First-principles data

crystal & space group & case & measured & theory & remark & result \\
\hline
MnNi4Ge(100) surface & C2/m & 11.2 Å thin film & - & PBEsol & - & magnetization M 0.64 Bohr magnetons per atom \\
ZrSi2O6 & C2/c & - & - & PBEsol & - & formation energy from the elements -3.04 eV per atom \\
LiNb2O4 & Pnnm & - & - & PBEsol & - & a 5.073 Å; lattice parameter b 10.45 Å; lattice constant c 2.923 Å \\
CdHgZn2S4 & P-42m & neutral Hg antisite on the Zn site, 32-atom simulation cell, with respect to the elemental phases & - & SevenNet-l3i5 (machine-learned potential) & - & formation enthalpy 1.39 eV \\
Mg3Y2Cu & R-3m & - & - & HISS & - & density of electronic states g(E) within roughly 0.4 eV on either side of the Fermi level 0.632 states/eV per atom \\
YAsO4 & P6222 & - & YAsO4 (I41/amd): volume 12.40 Å³/atom (diffraction) & r2SCAN & - & mean atomic volume 23.0 Å³/atom \\
Rh2Cu2Zn3(0001) surface & R-3m & 12.0 Å thin film & - & r2SCAN+SOC & - & surface formation energy 1.54 J/m^2 \\
La2Ir4AsP3 & P-4m2 & Ga substituting for As, 1 out of 4 & - & PBEsol & - & density of electronic states g(E) within roughly 0.4 eV on either side of the Fermi level 0.479 states/eV per atom \\
NiSi2 & - & thin film exposing the (311) face, film thickness ~15 Å & - & HISS & - & electron work function 5.13 eV \\
Cr3Fe2Ir4 & Immm & - & - & r2SCAN+rVV10 & not the ground state; doubtful: the cell and its end members may not have kept one structure & ΔH_mix relative to Fe5Ir4 (I4/mmm) and Cr5Ir4 (I4/mmm) -5.249 meV per atom \\
Pb5Sn3Te8 & Cmmm & neutral vacancy on the Te sublattice (site 1 of 5), 32-atom simulation cell, with respect to the elemental phases & - & HSE06 & doubtful: it includes the strain energy of another functional's geometry & formation enthalpy 2.03 eV \\
TeSe(100) surface & P212121 & 9.5 Å thin film & - & LDA & doubtful: it includes the strain energy of another functional's geometry & surface formation energy 0.26 J/m^2 \\
Hg2Zn2S3Te & P3m1 & (11-20) surface, 10.1 Å film & - & PBEsol & - & electron affinity 4.35 eV \\
Co2AlSi2 & P-3m1 & Sn substituting for Si, 1 out of 18 & - & r2SCAN & - & substitutional energy 1.64 eV \\
TiPd14Sn & P4/mmm & neutral vacancy on the Pd sublattice (site 2 of 5), 32 atoms per supercell & - & PBEsol & - & density of electronic states g(E) within roughly 0.4 eV on either side of the Fermi level 1.027 states/eV per atom \\
Cu6BiAsTe8 & Amm2 & - & - & PET-OMAD-S (machine-learned potential) & - & B_0 55 GPa \\
Zr3Se4Te2 & C2/m & nanosheet, 1 monolayer & - & HSE06+D3(BJ) & doubtful: it includes the strain energy of another functional's geometry & formation energy from the elements -1.19 eV per atom \\
Mg2Pt9Ga & P4/mmm & neutral vacancy on the Pt sublattice (site 1 of 4), 24-atom simulation cell, with respect to the elemental phases & - & PBEsol & - & formation enthalpy 1.44 eV \\
WMoS3Se & Pmc21 & nanosheet, 3 layers thick & - & mTASK & - & theoretical lowest direct bandgap 1.122 eV \\
BaSi2 & P6/mmm & Cs substituting for Ba, 1 out of 12 & - & PBEsol & - & a 4.081 Å; lattice constant c 5.065 Å; avg. dopant–NN distance (12 neighbors) 3.527 Å; volume change per atom 0.971 % \\
HfCo2B2 & I4/mmm & - & - & r2SCAN & - & density of electronic states g(E) within roughly 0.4 eV on either side of the Fermi level 0.391 states/eV per atom \\
CsPbSe3 & P-1 & - & - & r2SCAN & doubtful & hole conductivity effective mass (directional harmonic mean) 0.961 mₑ \\
HfPt3Se5Te3 & P3m1 & S substituting for Te (site 2 of 3), 1 out of 9 & - & PET-MAD-S 1.6 (machine-learned potential) & doubtful: it includes the strain energy of another functional's geometry & substitutional energy -1.34 eV \\
Rb3K2LiBi2 & R-3m & - & - & r2SCAN & - & G_Hill 5.46 GPa; VRH-averaged elastic modulus E 14.20 GPa; single-crystal elastic constant C11 25.78 GPa; single-crystal elastic constant C12 8.67 GPa; single-crystal elastic constant C13 2.07 GPa; single-crystal elastic constant C33 29.15 GPa \\
Ti2TaC2N & P-3m1 & neutral vacancy on the Ta sublattice, 24-atom simulation cell, with respect to the elemental phases & - & r2SCAN & - & formation enthalpy 5.44 eV \\
CsRbInBiI6 & R3 & - & - & AM05 & - & electron effective mass 0.18 mₑ \\
InGaAsSb(110) surface & P2221 & 13.0 Å thin film & - & r2SCAN & - & ionization potential 4.87 eV \\
trirutile Ta2VO6 & - & C substituting for O (site 1 of 2), 1 out of 24 & - & r2SCAN+rVV10 & not the ground state & theoretical widest DOS gap near the Fermi level E_F 0.262 eV; theoretical E_gap (HOMO-LUMO) 0.000 eV \\
MgIr2O6 & P42/mnm & neutral Ir vacancy, 36-atom cell & - & PBEsol & - & density of electronic states g(E) within roughly 0.4 eV on either side of the Fermi level 0.504 states/eV per atom \\
RhAl5 & I4/mcm & Ag substituting for Rh, 25% Ag & - & HSE06 & - & density of electronic states g(E) within roughly 0.4 eV on either side of the Fermi level 0.234 states/eV per atom \\
TaVWSi6(010) surface & Fmm2 & 11.9 Å thin film & - & r2SCAN & - & mean nearest-neighbour (NN) spacing 2.510 Å; height difference between the highest and lowest nuclei in the film 10.27 Å; smallest interatomic separation 2.446 Å \\
LaPtAs & P63/mmc & neutral As vacancy, 36-atom cell, from the pure elements & - & PET-OMAD-S (machine-learned potential) & - & formation enthalpy 2.75 eV \\